According to PBEsol, Mg2HfTiO6 [R3] (-1.5% uniaxial strain along [0001]) has a mean atomic volume of 10.6 Å^3/atom. According to r2SCAN, the tin zinc sulfide SnZn4S5 [Imm2, no. 44] has an E_form of -0.78 eV per atom. According to PBEsol, the Y-Ni-Cu-Zn compound YNiCuZn [R3m, no. 160] (remark: without LO-TO splitting) has a highest-frequency Γ mode without LO–TO splitting of 248 cm⁻¹. According to PBEsol, MgAs2O4 [C2/m] has an E_form of -1.60 eV per atom. At the HSEsol level, the Nb-Mo-Zn compound Nb6MoZn [I4/mmm, no. 139] shows a mean atomic volume of 16.8 Å^3/atom. According to WC, the Zr-Au-Al compound ZrAu2Al [Fm-3m, no. 225] has a calculated E_g of 0.00 eV. According to r2SCAN, LiAu2SbS4 [I-4, no. 82] (on the lattice of LiAg2SbS4) has a minimum optical phonon frequency ω_min at the Γ point (imaginary modes negative) of -37.71 cm⁻¹. According to r2SCAN, Ga5Al3N8 [R3m] has a calculated direct gap E_g,dir of 2.629 eV. According to r2SCAN+D3(BJ), LuSb2O4Cl [P4/mmm, no. 123] (+2.4% biaxial strain in the (100) plane, other dimensions held) has an E_strain of 9.874 meV atom⁻¹ and a mean biaxial stress (tension positive) of 4.128 GPa. According to HSE12s+SOC, VGe2 [I4/mmm] (+5.4% shear strain between [001] and [110]) has a minimum optical phonon frequency ω_min at the Γ point (imaginary modes negative) of 165.4 cm⁻¹. At the PBEsol level, the strontium lead sulfide Sr4PbS5 [I4/mmm, no. 139] shows a Debye temperature from elastic constants of 300.4 K. According to SOGGA, MoSi2-type Au2Al [I4/mmm] (-0.5% biaxial strain in the (001) plane) (remark: without LO-TO splitting) has a highest-frequency Γ mode without LO–TO splitting of 217 cm⁻¹. At the PBEsol level, the titanium germanide Ti2Ge [I4/mmm, no. 139] shows a density of electronic states g(E) within roughly 0.2 eV on either side of the Fermi level of 0.682 states/eV per atom, a ⟨v_F⟩ of 2.263 10⁵ m/s, a direction-averaged ω_p of 2.577 eV, an unscreened plasma energy in the basal plane of 2.208 eV, a ħω_p,c of 3.189 eV and a directionally averaged resistivity–mean free path product of 21.71 10⁻¹⁶ Ω m². At the HSE06+D3 level, CClN [Pmmn, no. 59] (remark: without LO-TO splitting) shows a highest-frequency Γ mode without LO–TO splitting of 2350 cm⁻¹. When it is measured, the highest zone-centre phonon is 2210 cm⁻¹ (polycrystal, 78 K, Raman). At the PBEsol level, the Mg-Pt-Sn compound MgPt6Sn [P4/mmm, no. 123] (remark: without LO-TO splitting) shows a highest-frequency Γ mode without LO–TO splitting of 297 cm⁻¹. At the PBEsol level, BaIrGe [P4/nmm] (-1.5% biaxial strain in the (001) plane) (remark: without LO-TO splitting) shows a highest-frequency Γ mode without LO–TO splitting of 246 cm⁻¹.